Computed values

Calculations on Zn₂SnSe₄ (I-4) with r2SCAN+D3(BJ)-ATM (remark: doubtful) yield an ε∞ (isotropic average) of 7.131 and a zero-frequency electronic refractive index (directional average) of 2.670.
With LDA, we obtain for SiH₃Br (silyl bromide) (Pmn2₁) an average volume per atom of 14.5 A^3/atom.
When SrGa2H2 (P-3m1) is measured, the volume is 15.71 Å³/atom (diffraction). With HSEsol, we obtain for SrGa2H2 (P-3m1) an average volume per atom of 15.1 A^3/atom.
Calculations on Li₂GaF₅ (P4/mmm) with r2SCAN yield a volumetric mass density of 2.748 g/cm3, a mean distance to the closest neighbouring atom of 2.055 Å, a cell length a of 5.404 Å, a cell length c of 3.696 Å and a ⟨d⟩ from the Li site to its 10 NNs of 2.667 Å.
Calculations on VF₂Cl₂ (P2/c) (at 3 GPa) with HISS yield a theoretical bandgap energy of 2.66 eV.
Calculations on Rb₂NaTa₃O₉ (P-3m1) (on the lattice of K2NaTa3O9) with optB86b-vdW yield a theoretical bandgap energy of 2.19 eV.
With PBEsol, we obtain for L21 TiCu₂Al (-1.6% biaxial strain in the (001) plane) a DOS near EF (about ±0.2 eV) of 0.417 states/eV per atom, a mean Fermi speed of 4.944 10⁵ m/s, a total energy per atom referenced to zero strain of 2.193 meV per atom and a mean in-plane stress σ∥ (positive = tensile) of -1.987 GPa.
Calculations on YSeO3F (P21/m) (+1.5% uniaxial strain along [100], other dimensions held) with PBEsol yield a static dielectric constant of 8.1.